Calculations on intermetallic Co4MnFe3 in No. 229 with PBEsol+SOC yield a net magnetic moment μ of 2.27 Bohr magnetons per atom. Calculations on intermetallic Rh5Co in No. 123 with PBEsol yield a net magnetic moment μ of 0.00 Bohr magnetons per atom. Calculations on intermetallic HfMnRu2 in No. 123 (in the NbMnRu2 lattice) with r²SCAN-L yield a net magnetic moment μ of 0.84 Bohr magnetons per atom. With r²SCAN, we obtain for Cd2Fe3Si (cadmium iron silicide) in No. 166 (+2.4% equibiaxial strain in (0001)) a net magnetic moment μ of 1.26 Bohr magnetons per atom. Calculations on MoN2F4 in No. 2 (at a pressure of 2 GPa) with N12-SX yield a net magnetic moment μ of 0.29 Bohr magnetons per atom. Calculations on CaAuMnSi2 in I-4m2 with vdW-DF-cx yield a net magnetic moment μ of 0.65 Bohr magnetons per atom. With r²SCAN, we obtain for intermetallic CoPdCu2In in No. 156 (remark: not the ground state) a net magnetic moment μ of 0.38 Bohr magnetons per atom. Calculations on intermetallic Co4Pt in No. 71 with WC yield a net magnetic moment μ of 1.43 Bohr magnetons per atom. With r²SCAN, we obtain for CrAg3Te4 (chromium silver telluride) in No. 215 a net magnetic moment μ of 0.14 Bohr magnetons per atom. With HISS, we obtain for Cd4MnSe2Te3 in No. 44 (remark: not the ground state) a net magnetic moment μ of 0.50 Bohr magnetons per atom. Calculations on CrZnSn2O6 in R3 with PBEsol+SOC yield a net magnetic moment μ of 0.33 Bohr magnetons per atom. Calculations on intermetallic GdNi4In in No. 216 with AM05+U yield a net magnetic moment μ of 1.16 Bohr magnetons per atom. When it is measured, the saturation moment per atom is 1.15 μB (powder, 2 K, SQUID magnetometry).